B20 nickel monosilicide(001) slab, 11.2-Å-thick slab
functional: PBEsol
surface energy: 1.06 J/m²

InGaS2 (Pmn21), (100) surface, 5.7 Å film
functional: PBE
electron affinity: 4.76 eV

zirconium monocarbide (P6₃/mmc, No. 194), B on the C site (BC), site fraction 1/16
functional: PBEsol
lattice constant a: 3.873 Å
lattice constant c: 4.681 Å
mean distance from the doped site to its 5 nearest neighbours: 2.325 Å
change in volume per atom: 0.835 %

L11 CoPt (R-3m), (10-10) surface, 6.2 Å film
functional: PBE
work function: 5.29 eV

NaTl-type LiZn
functional: r2SCAN
remark: doubtful: it includes the strain energy of another functional's geometry
energy of formation: -0.21 eV per atom

Cu₂InGaO₄ (C2/m, No. 12), neutral missing Cu atom (VCu), periodic cell with 32 atoms
functional: PBEsol
net spin moment of the cell: 1 μB
largest spin moment on one atom: 0.127 μB

indium metal(110) slab (Im-3m, No. 229), 8.1-Å-thick slab
functional: optB88-vdW
remark: doubtful
density of states within about 0.2 eV of the Fermi level: 0.574 states/eV per atom

CaCdSn (P31m, No. 157), neutral missing Sn atom (VSn) (next to 6 Ca and 3 Cd), periodic cell with 27 atoms
functional: PBEsol
density of states within about 0.4 eV of the Fermi level: 0.240 states/eV per atom

baddeleyite-type hafnium dioxide(001) slab, 10.3-Å-thick slab
functional: LDA
electron affinity: 3.90 eV
observed: HfO2 (phase not stated): electron affinity = 2.5 eV

Ru11Rh (Amm2), neutral Ru vacancy (site 8 of 8), 36-atom cell
functional: r2SCAN
mean outward shift of the defect site's first shell of neighbours: -0.003 Å
largest shift of a host atom: 0.038 Å

Li₃Ga₂ (R-3m, No. 166)
functional: PET-OMat-S (machine-learned potential)
volume: 15.1 Å³ per atom
observed: volume = 15.30 Å³/atom (diffraction)

zinc-blende gallium(III) phosphide (F-43m, No. 216)
functional: SCAN
volume: 20.5 Å³ per atom
observed: volume = 20.24 Å³/atom (diffraction)

BaPdF₄ (I4/mcm, No. 140), neutral missing Ba atom (VBa), periodic cell with 24 atoms
functional: PBE
net spin moment of the cell: 2 μB
largest spin moment on one atom: 0.301 μB

MgZr₂O₅ (Cmcm, No. 63)
functional: SevenNet-0+D3(BJ) (machine-learned potential)
bulk modulus: 141 GPa

MgCd₂ZnTe₄(010) slab (Cm, No. 8), 9.2-Å-thick slab
functional: PBE
ionization potential: 5.43 eV

titanium(IV) sulfide (P-3m1, No. 164)
functional: PBE+D3(BJ)
energy of formation: -1.43 eV per atom
observed: formation enthalpy = -97.3 kcal/mol, or -1.41 eV/atom (α, 298 K)

magnesium orthostannate (Pbam, No. 55)
functional: PBEsol
volume: 11.2 Å³ per atom

AgAl₆ (C2/m, No. 12), Pb on the Al site (PbAl) (next to 2 Ag and 10 Al), 8.33% Pb doping
functional: LDA
density of states within about 0.4 eV of the Fermi level: 0.355 states/eV per atom

GeSSe (P3m1, No. 156)
functional: r²SCAN+D3(BJ)
energy of formation: -0.24 eV per atom

carbon dioxide (P3₁21, No. 152)
functional: MACE-MPA-0 (machine-learned potential)
energy of formation: -0.91 eV per atom

InGa4As5 (I-4), (100) surface, 9.1 Å film
functional: LDA
ionization potential: 5.10 eV

PdNb₂S₆ (C2/m, No. 12), nanosheet, 1L
functional: r²SCAN+rVV10
energy of formation: -0.93 eV per atom

In₅BN₆ (Cm, No. 8), neutral N self-interstitial (Nᵢ), periodic cell with 36 atoms
functional: PBE
largest shift of a host atom: 0.803 Å

WZ aluminium arsenide(11-20) slab, 10.0-Å-thick slab
functional: RPBE+D3
ionization potential: 5.38 eV
observed: AlAs (F-43m): ionisation energy = 6 eV

Mg2CdZnS4 (P3m1), (11-20) surface, 6.0 Å film
functional: RPBE
remark: doubtful: it includes the strain energy of another functional's geometry
surface energy: 0.44 J/m²

W₂Mo₂SeS₃Te₄, nanosheet
functional: PBE
remark: doubtful
electron affinity: 4.48 eV

LiLa2TaO6 (P21/c), (010) surface, 5.8 Å film
functional: HSE06@PBE
ionization potential: 6.25 eV

In₆Te₃Se₂S (P3m1, No. 156)
functional: PBE+D3(BJ)
bulk modulus: 26 GPa

TaNbN₂ (P-6m2, No. 187)
functional: PBE
remark: doubtful
density of states within about 0.2 eV of the Fermi level: 0.065 states/eV per atom

RbK5Cl6 (C2/m), (010) surface, 20.0 Å film
functional: PBEsol
electron affinity: 1.42 eV

Mg2In3AlO8 (R-3m), neutral In-on-Mg antisite, 28-atom cell
functional: PBEsol
calculated widest gap near the Fermi level: 1.547 eV
calculated gap between filled and empty levels: 0.000 eV

Ga2PAs (C2/m), (100) surface, 6.6 Å film
functional: HSE06@PBE
electron affinity: 3.64 eV